First-principles data

Formula & Space group & Case & Method & Elastic Debye temperature [K] & experimental value \\
\hline
TiWRuAl & F-43m & - & r2SCAN meta-GGA & 334.0 & - \\
ScInN2 & P4/nmm & 2 + 2 superlattice & DFT (PBEsol) & 624.0 & - \\
TaZrGe2 & R-3m & - & DFT (PBEsol) & 320.0 & - \\
Mg2CaAs2 & P-3m1 & - & DFT (PBEsol) & 384.4 & - \\
Cd2SrP2 & C2/m & - & DFT (PBEsol) & 306.6 & - \\
AlB2-type yttrium diboride & - & under an applied pressure of 12 GPa & DFT (PBEsol) & 848.1 & - \\
GaSrSiH & P3m1 & (0001)-plane biaxial strain: +3.6% & DFT (PBEsol) & 383.0 & - \\
zinc(II) selenide (ZnSe) & Cmc21 & - & PET-OMAD-S (machine-learned potential) & 274.8 & ZnSe (F-43m): Debye temperature 273 K (from elastic constants, from measured elastic constants) \\
Sr4Te3O & Pm-3m & - & DFT (PBEsol) & 235.1 & - \\
CsCl-type CaPd & - & - & r2SCAN meta-GGA & 235.7 & - \\
ordered AlAs0.5P0.5 & R-3m & - & DFT-LDA & 459.2 & - \\
ordered Ge0.75Si0.25 & P-4m2 & - & DFT (PBEsol) & 398.0 & - \\
BiLiSe2 & R-3m & - & DFT (PBEsol) & 224.0 & - \\
InScY2N4 & R-3m & - & DFT (PBEsol) & 584.8 & - \\
Cu2AlTi & P4mm & - & DFT (PBEsol) & 380.9 & - \\
AlGa2NP2 & Imm2 & - & SevenNet-l3i5 (machine-learned potential) & 407.1 & - \\
GeSi2 & P3m1 & - & DFT (PBEsol) & 497.6 & - \\
C54 titanium disilicide & - & under an applied pressure of 8 GPa & DFT (PBEsol) & 771.1 & TiSi2 (Fddd) at ambient pressure: Debye temperature 662 K (single crystal, calorimetric, T^3 term of the specific heat) \\
ordered Ga0.5Al0.5Sb & P-4m2 & - & DFT (PBEsol) & 267.3 & - \\
Na3As-type sodium antimonide & - & - & DFT (PBEsol) & 232.0 & - \\
Ca2AsBr & R-3m & - & PBEsol+D3 & 288.3 & - \\
fluorite-type lanthanum dihydride & Fm-3m & - & DFT (PBEsol) & 336.4 & Debye temperature 243 K \\
AlB2-type scandium diboride & - & under an applied pressure of 20 GPa & DFT (PBEsol) & 1217 & ScB2 (P6/mmm) at ambient pressure: Debye temperature 550 K (calorimetric, low temperature, acoustic modes only convention, low-temperature heat capacity) \\
YKSe2 & R-3m & - & DFT (PBEsol) & 264.4 & - \\
ε-hafnium dihydride & I4/mmm & - & DFT (PBEsol) & 289.1 & - \\
Sn2Si & I41/amd & - & PET-OMAD-S (machine-learned potential) & 229.7 & - \\
MoWC & P3m1 & - & r2SCAN meta-GGA & 506.3 & - \\
Ti2CuRh & P4/mmm & - & DFT (PBEsol) & 319.0 & - \\
HfNbC2 & P4/mmm & - & DFT (PBEsol) & 650.4 & - \\
LiPt & P-6m2 & - & DFT (PBEsol) & 300.6 & - \\
AlBNAs & R3m & - & rev-vdW-DF2 & 704.7 & - \\
RuMoCu2 & P4/mmm & - & DFT (PBEsol) & 388.7 & - \\